## wurtzite indium antimonide [No. 186]
BLYP results
volume: 39 Å³/atom
measured: InSb (F-43m): volume = 34.12 Å³/atom (diffraction)